TbB2 (space group P6/mmm) by derived from VASP (r²SCAN) and from harmonic phonons (PBEsol) -> C_V per unit volume at 298 K from PBEsol harmonic phonons 2.47 MJ/(m³·K)
CuTi5Sb3 (space group No. 193) by PBEsol -> fully quasi-harmonic average linear thermal expansivity at 300 K using the PBEsol functional 11.1 ppm/°C, fraction of the positive thermal expansion canceled by negative-Grüneisen modes at 300 K (PBEsol) 0.0 %
layered RhLiO2, temperature: 300 by r²SCAN -> max. principal κ_L (300 K, BTE, r2SCAN) 8.09 W m-1 K-1, lowest principal lattice thermal conductivity at 300 K from the phonon Boltzmann equation with r2SCAN force constants 2.78 W m-1 K-1, lattice thermal conductivity anisotropy ratio κ_max/κ_min at 300 K (BTE, r2SCAN) 2.90, isotopically pure average lattice thermal conductivity at 300 K (r2SCAN, BTE) 6.34 W m-1 K-1, mean phonon Γ/ω at 300 K (r2SCAN BTE) 6.2 %, ratio of coherence conductivity κ_c to total lattice thermal conductivity κ_L at 300 K (BTE with the r2SCAN functional) 5 %
BiPbPdBa (space group No. 63) by linear response in PBEsol -> λ 0.73
Mg(ClO2)2 (space group P-1) by r²SCAN+rVV10 -> formation energy per atom -0.75 eV per atom
AgRbTe (space group No. 198) by r²SCAN, averaged at 300 K -> ⟨m_h*⟩ 1.33 m_e
ZnMgGe2As4 (space group No. 82) by r²SCAN+rVV10 -> total magnetic moment per atom 0.00 μB/atom
AsPO4 (space group No. 9) by r²SCAN, of the electrons alone, at long wavelengths -> refractive index 1.799, birefringence Δn 0.217
AgLi2B2 (space group No. 166) by r²SCAN+rVV10 -> calculated density 4.11 g cm⁻³, cohesive energy (E_coh) 3.95 eV per atom, density of states at the Fermi energy 0.176 per eV per atom
LiNaF2 (space group No. 160) by r²SCAN+rVV10 -> frequency of the softest optical mode at the Brillouin-zone center 65 cm⁻¹, highest phonon frequency at Γ with the non-analytical term correction 761 cm⁻¹
GaNH2F2 (space group No. 12) by HSE06+D3 -> formation energy per atom -1.53 eV per atom
Na2AsH (space group No. 63) by r²SCAN -> calculated Kane energy at the minimum direct band gap 4.99 eV, calculated absorption onset relative to the band gap 0.03 eV
Al4Si4C7 (space group No. 166) by r²SCAN+rVV10 with independent particles and HSE06's gap, where absorption reaches 1 per μm (remark: by direct transitions alone, 1.86 eV above the indirect gap) -> photon energy at which the absorption coefficient reaches 1 μm⁻¹ 3.49 eV
Pt2TmSi2 (space group No. 139) by r²SCAN (remark: 4f moments left out) -> total magnetic moment per atom 0.00 μB/atom
MoF3 (space group No. 167) by r²SCAN+U -> average volume per atom 14.2 Å3/atom; vs observed: volume = 14.10 Å³/atom (diffraction)
SrGeSe2 (space group No. 9) by r²SCAN+rVV10 -> average volume per atom 28.7 Å3/atom